Formula  Space group  System  Theory  Remark  Result  expt.
PdNiGe  P4/nmm  +1.5% biaxial strain in the (110) plane, other dimensions held  r²SCAN  -  calculated bandgap energy 0.00 eV  -
ZnPbF6  R-3  +2% uniaxial strain along [1-100]  HSE06  -  cell volume per atom 15.4 Å3/atom  unstrained ZnPbF6 (R-3): volume 13.86 Å³/atom (diffraction)
Rb2Sb2SSe3  P1  -  r²SCAN  -  lattice constant a 6.781 Å; b 6.928 Å; length of lattice vector c 7.157 Å; crystal density 3.926 g/cm³; avg. NN distance rNN 2.750 Å; average distance between Se and its 2 nearest neighbours 2.735 Å  -
CsKSe  R-3m  -  r²SCAN  -  wavenumber of the lowest-lying optical phonon at the Brillouin zone centre (negative if imaginary) 38.63 1/cm; average high-frequency dielectric constant 3.227; directionally averaged long-wavelength refractive index 1.796; birefringence (ne − no) -0.018  -
CsICl2  R-3m  -  r²SCAN  -  lattice constant a 6.350 Å; length of lattice vector c 12.46 Å; crystal density 3.785 g/cm³; avg. NN distance rNN 2.838 Å; average Cl nearest-neighbor distance 2.560 Å; average I nearest-neighbor distance 2.560 Å  a = 6.328, c = 12.216 Å (CsCl2I type, 299 K), density 3.86 g/cm³
Ta2WNbP4  P-6m2  -  SevenNet-l3i5 (machine-learned potential)  -  Hill-averaged shear modulus GH 113.9 GPa; modulus of elasticity (Hill average) 292.5 GPa; C11 300.4 GPa; C12 132.8 GPa; C13 193.2 GPa; C33 495.3 GPa  -
BaZn2Si  R-3m  -  HSE06  -  θD^el 219.7 K  -
CdGeN2  I-42d  -  vdW-DF3-opt1  -  calculated bandgap energy 0.72 eV  -
CSi9  I-4  -  PBEsol  -  me* 0.26 mₑ  -
K5H4Br  Immm  -  HLE17  -  hole conductivity effective mass (directional harmonic mean) 4.413 mₑ  -
Ta2Nb2AsBi3  Pmm2  -  AM05  -  calculated bandgap energy 0.00 eV  -
LaPtGe2Sn  I4mm  -  r²SCAN  without LO-TO splitting  highest phonon wavenumber at q = 0 (without LO–TO splitting) 218 1/cm  -